| Crystal | Symmetry | Case | Method | Calculated band-gap energy [eV] | measured |
|---|---|---|---|---|---|
| CsAu | Pm-3m | +1.2% biaxial strain in the (110) plane | HSE06@PBE | 1.0 | unstrained CsAu (Pm-3m): optical gap = 2.6 eV (optical absorption) |
| trigonal Al2ScN3 | P3m1, #156 | - | GGA-PBEsol | 2.8 | - |
| cubic perovskite CsCaBr3 | Pm-3m | - | GGA-PBE | 4.4 | - |
| B2 RuAl | Pm-3m | at 10 GPa | GGA-PBE | 0.0 | RuAl (Pm-3m) at ambient pressure: band gap = 0 eV (metallic, no gap) |
| antifluorite disodium telluride | - | (001) plane strained biaxially by -1.6% | PBE0@PBE | 3.6 | - |
| columbium | - | pressure: 6 GPa | LDA (VWN) | 0.0 | Nb (Im-3m) at ambient pressure: band gap = 0 eV (a metal, no gap) |
| zinc-blende ZnSe | F-43m | -2% biaxial strain in the (001) plane | GGA-PBE | 1.2 | unstrained ZnSe (F-43m): band gap = 2.58 eV (298 K) |
| hexagonal ZnKAs | P63/mmc, #194 | fixed KZnSb cell | HSE | 0.3 | - |
| fluorite-type LaH2 | Fm-3m | +3% biaxial strain in the (001) plane, other dimensions held | r²SCAN | 0.0 | unstrained LaH2 (Fm-3m): band gap = 0 eV (metallic, no gap) |
| hexagonal lanthanum sesquioxide | P-3m1, #164 | (0001) plane strained biaxially by -1.2% | GGA-PBE | 3.9 | unstrained La2O3 (P-3m1): band gap = 6.0 eV (indirect, approximate) |
| alpha-elemental boron | R-3m, #166 | pressure: 7.5 GPa | HSE06@PBE | 1.7 | B (phase not stated) at ambient pressure: band gap = 1.6 eV (298 K, indirect) |
| rhombohedral CdMgGe2O6 | R3, #146 | - | HSE06@PBE | 4.2 | - |
| bcc elemental lithium | - | - | GGA-PBEsol | 0.0 | band gap = 0 eV (bcc, a metal, no gap) |
| gallium monoarsenide | - | [110] axis strained uniaxially by -2.4% | GW (G0W0@PBE) | 1.1 | unstrained GaAs (F-43m): band gap = 1.42 eV (300 K) |
| rock-salt titanium(IV) carbide | Fm-3m, #225 | [111] axis strained uniaxially by -1.5% | GGA-PBEsol | 0.0 | - |
| tetragonal ZnBeS2 | P-4m2, #115 | - | HSE06@PBE | 4.1 | - |
| w-boron nitride | P63mc, #186 | pressure: 9 GPa | PBE0 | 7.3 | BN (hexagonal, P63/mmc) at ambient pressure: band gap = 5.97 eV (bulk) |
| trigonal AlInN2 | P3m1, #156 | - | GW (G0W0@PBE) | 1.9 | Al0.5In0.5N (alloy, wurtzite, P63mc): optical gap = 2.56 eV (film, sputtered on sapphire, degenerate n-type 10^20-10^21 cm-3, Burstein-Moss shifted) |
| cubic zinc monosulfide | - | (001) plane strained biaxially by +1.6% | GW (G0W0@PBE) | 3.2 | unstrained ZnS (sphalerite, F-43m): band gap = 3.6 eV (at Γ) |
| rhombohedral InBPSb | R3m, #160 | ε_biax = +3% in the (0001) plane, all other strains zero | TPSS | 0.4 | - |
| tetragonal PbCdS2 | P-4m2, #115 | - | DFT-LDA | 0.9 | - |
| trigonal InBP2 | P3m1, #156 | fixed GaBP2 cell | GGA-PBE | 0.0 | - |
| zinc-blende aluminum monophosphide | F-43m, #216 | - | GW (G0W0@LDA) | 2.4 | band gap = 2.45 eV (300 K, indirect absorption edge) |
| SrPb3Te4 | Pm-3m | - | DFT-LDA | 0.6 | - |
| zinc-blende cadmium monosulfide | - | (001) plane strained biaxially by -1.2% | GW (G0W0@PBE) | 1.9 | unstrained CdS (sphalerite, F-43m): band gap = 2.42 eV (298 K) |
| trigonal InScN2 | P3m1, #156 | (0001) plane strained biaxially by +2.4% | GW (G0W0@PBE) | 1.8 | - |
| gallium mononitride | - | ε_biax = -3% in the (0001) plane, all other strains zero | HSE06@PBE | 3.5 | unstrained GaN (hexagonal, P63mc): band gap = 3.4 eV |
| LiPN2 | I-42d | - | AM05 | 3.7 | - |
| B20 osmium monosilicide | - | - | r²SCAN | 0.6 | band gap = 0.34 eV (cubic) |
| CuWMoAl | F-43m | - | GGA-PBE | 0.0 | - |
| hcp yttrium | P63/mmc, #194 | pressure: 2 GPa | GGA-PBE | 0.0 | Y (α, P63/mmc) at ambient pressure: band gap = 0 eV (a metal, no gap) |
| α-alane (aluminum trihydride) | - | (10-10) plane strained biaxially by +2% | PBE0 | 4.1 | unstrained AlH3 (R-3c): optical gap = 3.72 eV (powder, UV-vis diffuse reflectance absorption edge) |